Computed values

[DFT-HSE06] ScBe₅ (P6/mmm, No. 191): formation energy = -0.2 eV atom⁻¹
[DFT-r2SCAN] Zr2S (P-3m1): mean atomic volume = 20 Å³ per atom
[r2SCAN+D3(BJ)] Sb₃InSe₂S₂Te₂ (Cm, No. 8): average In-site bond length (4 nearest neighbors) = 2.716 angstrom
[HSEsol] ZnCd₄S₃Se₂ (R3m, No. 160): mean atomic volume = 25 Å³ per atom
[DFT (LDA)] NiAs-type MgSe (P6₃/mmc, No. 194), -0.75% isotropic strain within the (0001) plane: calculated band gap E_g = 2.2 eV [experimental value: unstrained MgSe (zinc blende, F-43m): band gap 4.05 eV (300 K)]
[r2SCAN+rVV10] ordered Si₀.₇₅Ge₀.₂₅O₂ (P1, No. 1): calculated band gap E_g = 5.5 eV
[TM] Ti4RuPtSi4 (C2/m): D(E) averaged from about 0.4 eV below to about 0.4 eV above E_F = 0.712 states/eV per atom
[HSE06+BSE] Y₂CN₂O₂ (P3̄m1, No. 164), +1.5% isotropic strain within the (0001) plane: binding energy E_b of the lowest-energy direct exciton = 0.694 eV, n at 589 nm including e–h interaction = 2.051
[DFT-PBEsol] AlNiPtCo₂Si (I2₁2₁2₁, No. 24): formation energy = -0.2 eV atom⁻¹
[r2SCAN+rVV10] TiAu2 (I4/mmm): magnetization M = 0.2 μ_B/atom
[HISS] NiRuCa₂Ge₂ (P4̄m2, No. 115): mean atomic volume = 20 Å³ per atom
[PBEsol+D3(BJ)] In₂Te₂BrI (Cm, No. 8) (remark: doubtful: it includes the strain energy of another functional's geometry): formation energy = -0.5 eV atom⁻¹
[r2SCAN+D3(BJ)-ATM] Nb2GaC MAX phase (P63/mmc), +2.4% biaxial strain in the (10-10) plane, other dimensions held: D(E) averaged from about 0.2 eV below to about 0.2 eV above E_F = 0.438 states/eV per atom, E(ε) − E(0) = 22.23 meV atom⁻¹, mean biaxial stress (tension positive) = 9.715 GPa
[HSEsol] CuNa₄KO₂Se (P4/mmm, No. 123), ε = +3% along [001], all other strain components zero: calculated minimum vertical band gap = 2.684 eV
[DFT-r2SCAN] SrGe2Bi (P4/mmm) (remark: without LO-TO splitting): top zone-centre optical mode = 159 cm⁻¹
[DFT-r2SCAN] pyrite-type SiO₂: Hill-averaged Poisson ratio = 0.217, polycrystalline longitudinal sound velocity = 12.20 km s⁻¹, isotropic aggregate V_S = 7.336 km s⁻¹, θ_D^el = 1244 K [experimental value: SiO2 (P3121): transverse speed of sound 4.09 km/s (295 K, Voigt-Reuss-Hill average of measured elastic constants); SiO2 (amorphous): Poisson's ratio 0.17, longitudinal speed of sound 5950 m/s, or 5.95 km/s (approximate, in silica optical fiber); SiO2 (α-quartz, P3121): Debye temperature 570 K (298 K, from elastic constants)]
[HISS] Au₃Sr₂Ge (R3̄m, No. 166) (remark: without LO-TO splitting): top zone-centre optical mode = 146 cm⁻¹
[DFT-r2SCAN] ordered ZnS₀.₅Se₀.₅ (P4̄m2, No. 115), +1.6% isotropic strain within the (001) plane (remark: without LO-TO splitting): top zone-centre optical mode = 310 cm⁻¹
[DFT (LDA)] PbSnS₂ (R3̄m, No. 166): softest optical mode frequency at q = 0 (negative if unstable) = 29.35 cm⁻¹
[DFT-PBEsol] Au₄Ca₄As₃P (Fmm2, No. 42): bulk modulus = 70 GPa
[rev-vdW-DF2] Zn₂Nb (I4/mmm, No. 139): formation energy = -0.1 eV atom⁻¹
[r2SCAN+D3(BJ)-ATM] Ga₂Ag₂LaSr (P3̄m1, No. 164), +2.4% axial strain in the [112̄0] direction: mean atomic volume = 25 Å³ per atom
[SevenNet-0 (machine-learned potential)] Heusler Rh₂MnGe (Fm3̄m, No. 225): softest optical mode frequency at q = 0 (negative if unstable) = 74.27 cm⁻¹
[SCAN+rVV10] Pb₂SrS₃ (P3̄m1, No. 164), cell parameters taken from SrPb₂Se₃: calculated band gap E_g = 1.5 eV